Calculated properties

orthorhombic TiZr2N in Immm, double counting: fixed, bands: r2scan, kelvin: 600 by r2SCAN+DMFT at 600 K with a fixed double counting, paramagnetic → theoretical paramagnetic-phase band gap from dynamical mean-field theory 0.0 eV, DMFT mass renormalization 1.06
orthorhombic SnNiSc in Pnma by r²SCAN → net magnetic moment μ 0.00 Bohr magnetons per atom
monoclinic LaCCl in C2/m, compare: mixture by BEEF-vdW → BEEF-vdW formation energy -1.383 eV per atom, σ(ΔE_f) over the BEEF-vdW ensemble 0.148 eV per atom, spread in the energy relative to the mixture of competing phases 24 meV atom⁻¹, proportion of ensemble members predicting it to be more stable than the competing-phase mixture 45 %
tetragonal ordered CdTe0.8Se0.2 in I-4, (310) facet by r2SCAN+rVV10 → surface energy σ 0.48 J/m²
triclinic NaC6H3O4N2·2H2O in P-1 by r²SCAN → net magnetic moment μ 0.00 Bohr magnetons per atom
cubic CoMgDy4 in F-43m by r²SCAN (remark: 4f moments left out) → net magnetic moment μ 0.00 Bohr magnetons per atom
trigonal AlLiCs2F6 in P-3m1 by r²SCAN → shear modulus G 14 GPa, Young's modulus (Y) 36 GPa
Bi2Sn2Te2S3 in P-3m1, (0001) surface by r2SCAN+rVV10 → IP 5.05 eV
monoclinic Sn2Zn2SbAs3 in C2 by HSE06 with spin-orbit coupling → minimum direct gap minus fundamental gap from HSE06 with spin-orbit coupling 0.00 eV, decrease in the HSE06 bandgap on including SOC 0.12 eV
benitoite-type BaSi4O9 by r²SCAN → theoretical energy band gap 5.05 eV
tetragonal ordered Sn0.75Ge0.25 in P-4m2 by r²SCAN → bulk elastic modulus 48 GPa
tetragonal Nb6NaSe8 in I-42m, (111) facet by r²SCAN (remark: perhaps lowered by a distortion) → surface energy σ 0.40 J/m²
Ti3Ni4As4 in Pm by r²SCAN → theoretical energy band gap 0.00 eV
LiV4O5F7 in P1 by r2SCAN+U (remark: the magnetic order is undecided) → net magnetic moment μ 0.00 Bohr magnetons per atom
InP (indium monophosphide) by r²SCAN → V/N 25.8 Å^3/atom [experiment: volume = 25.03 Å³/atom (diffraction)]
monoclinic Al2InP3 in Cc by r²SCAN → V/N 22.0 Å^3/atom